InGa2P2As (No. 119)
functional: PET-MAD-S 1.6 (machine-learned potential)
remark: without LO-TO splitting
top optical phonon: 343 cm⁻¹

VTi2SiC4 (No. 156), -1.5% uniaxial strain along [11-20]
functional: GFN1-xTB (tight binding)
remark: without LO-TO splitting
top optical phonon: 759 cm⁻¹

Cd5STe4 (R3m)
functional: GGA-PBEsol
remark: without LO-TO splitting
top optical phonon: 265 cm⁻¹

CuAlSe2 (No. 6), at 0.5 GPa
functional: HSE06+D3(BJ)
remark: without LO-TO splitting
top optical phonon: 388 cm⁻¹

CdInAlSe3Te (P1), +2.4% uniaxial strain along [100]
functional: r²SCAN
remark: without LO-TO splitting
top optical phonon: 351 cm⁻¹

In3Al2P2Sb3 (No. 160), +3% biaxial strain in the (0001) plane
functional: r²SCAN
remark: without LO-TO splitting
top optical phonon: 415 cm⁻¹

CdHgSTe (No. 25), +1.6% biaxial strain in the (001) plane, other dimensions held
functional: PET-MAD-S 1.6 (machine-learned potential)
remark: without LO-TO splitting
top optical phonon: 237 cm⁻¹

MgSiO3 (No. 11)
functional: SevenNet-0+D3(BJ) (machine-learned potential)
remark: without LO-TO splitting
top optical phonon: 1018 cm⁻¹
measured: MgSiO3 (R-3): highest zone-centre phonon 802 cm⁻¹ (powder, 293 K, Raman spectroscopy)

Lu2O3 (No. 60)
functional: r²SCAN
remark: without LO-TO splitting
top optical phonon: 597 cm⁻¹
measured: Lu2O3 (Ia-3): highest zone-centre phonon 612 cm⁻¹ (Raman)

LuBi2O4Cl (No. 123), on the lattice of SmBi2O4Cl
functional: GGA-PBEsol
remark: without LO-TO splitting
top optical phonon: 526 cm⁻¹

In4NAs2Sb (No. 82)
functional: r²SCAN
remark: without LO-TO splitting
top optical phonon: 459 cm⁻¹

GdPt5Al2 (I4/mmm)
functional: HSEsol
remark: without LO-TO splitting
top optical phonon: 360 cm⁻¹

chalcopyrite ZnSnP2, +1.6% uniaxial strain along [001]
functional: GGA-PBEsol
remark: without LO-TO splitting
top optical phonon: 347 cm⁻¹

27R-SiC (R3m), -1.5% uniaxial strain along [1-100]
functional: MACE-MPA-0 (machine-learned potential)
remark: without LO-TO splitting
top optical phonon: 875 cm⁻¹
measured: unstrained SiC (3-layer polytype, F-43m): highest zone-centre phonon 795 cm⁻¹ (Raman)

CdBeSe2 (No. 122)
functional: PET-OMAD-S (machine-learned potential)
remark: without LO-TO splitting
top optical phonon: 497 cm⁻¹

SrAuSb (P63/mmc)
functional: PET-OMat-S (machine-learned potential)
remark: without LO-TO splitting
top optical phonon: 141 cm⁻¹

H3BOF4 (No. 2), at 1.5 GPa
functional: HSE06+D3(BJ)
remark: without LO-TO splitting
top optical phonon: 3316 cm⁻¹

LaAgGa6 (No. 123)
functional: PET-OMAD-S (machine-learned potential)
remark: without LO-TO splitting
top optical phonon: 244 cm⁻¹

PdIn2 (No. 140), -1.6% biaxial strain in the (100) plane
functional: GGA-PBEsol
remark: without LO-TO splitting
top optical phonon: 222 cm⁻¹

NaAgHgSiSeTe3 (No. 1)
functional: GGA-PBEsol
remark: without LO-TO splitting
top optical phonon: 399 cm⁻¹

Rb3ClBr2 (No. 164)
functional: GGA-PBEsol
remark: without LO-TO splitting
top optical phonon: 134 cm⁻¹

KSeO2Br (No. 11)
functional: SevenNet-0 (machine-learned potential)
remark: without LO-TO splitting
top optical phonon: 828 cm⁻¹

Ba2CuO2F2 (No. 139), +1.8% shear strain between [110] and [001]
functional: r²SCAN
remark: without LO-TO splitting
top optical phonon: 530 cm⁻¹

Au3Ga2 (No. 164)
functional: PET-OMat-S (machine-learned potential)
remark: without LO-TO splitting
top optical phonon: 154 cm⁻¹

Rb2Li2OBr2 (No. 139)
functional: GGA-PBEsol
remark: without LO-TO splitting
top optical phonon: 423 cm⁻¹

HfV2N (P4/nmm), on the lattice of HfTa2N
functional: GGA-PBEsol
remark: without LO-TO splitting
top optical phonon: 436 cm⁻¹

tetragonal Fe2B
functional: MACE-MPA-0 (machine-learned potential)
remark: without LO-TO splitting
top optical phonon: 519 cm⁻¹

Fe2Co (Cmmm)
functional: MACE-MPA-0 (machine-learned potential)
remark: without LO-TO splitting
top optical phonon: 281 cm⁻¹

ZrRuIrAl (No. 216)
functional: HSE06
remark: without LO-TO splitting
top optical phonon: 288 cm⁻¹

Ba4Se3Te (No. 139), +0.5% uniaxial strain along [110]
functional: r²SCAN
remark: without LO-TO splitting
top optical phonon: 130 cm⁻¹

CuV2O6 (No. 2), +1% uniaxial strain along [001]
functional: r²SCAN
remark: without LO-TO splitting
top optical phonon: 962 cm⁻¹

anticotunnite Li2S, -1% biaxial strain in the (100) plane
functional: r²SCAN
remark: without LO-TO splitting
top optical phonon: 482 cm⁻¹
measured: unstrained Li2S (Fm-3m): highest zone-centre phonon 373 cm⁻¹ (powder, Raman spectroscopy)